Simulation summary

Within r²SCAN, for the best-conducting or the mean polarisation, Fe4Ni (space group Fmmm) is found to have an energy of the lowest plasmon for the best-conducting or the mean polarisation of 7.05 eV.
Bi2O2Sr5 (space group P4/mmm, No. 123) was studied in r²SCAN+rVV10, where its lattice thermal conductivity in its best direction at 300 K by the Boltzmann equation in r2SCAN equals 2.61 W/(m K).
Within strained cells' stresses (r²SCAN), hexagonal Na3P (space group P63/mmc) is found to have a longitudinal modulus, as AMSET was given it of 50 GPa.
Within r2SCAN, a (010) slab of BNaO8P2Sr (space group Cc, No. 9) is found to have a surface energy of 0.5 J/m².
As measured, BaAl2O4 (P63) has an optical gap of 6.5 eV (roughly, at 10 K, by ultraviolet excitation spectroscopy, on a powder). hexagonal barium aluminate (space group P6_3, No. 173) was studied in HSE06, where its computed band gap equals 5.8 eV.
NbAu (space group P4/nmm) (start: r²SCAN) was studied in G0W0 from r²SCAN, where its lifetime of electrons at 2 eV by G0W0 equals 5.4 fs, its inelastic mean free path of electrons at 2 eV by G0W0 equals 1.5 nm, its lifetime of holes at 2 eV by G0W0 equals 3.8 fs, its inelastic mean free path of holes at 2 eV by G0W0 equals 1.0 nm and its inelastic mean free path of electrons at 5 eV by G0W0 equals 0.9 nm.
Within phonons at Γ and the response to a field (r²SCAN+rVV10), arsenic triselenide (space group Pnma, No. 62) is found to have a static permittivity, as AMSET was given it of 89.5 and a polar phonon's effective energy of 17 meV.
La2InSi2 (space group Pbam) was studied in r²SCAN+rVV10, where its shear modulus equals 41 GPa and its Young's modulus equals 102 GPa.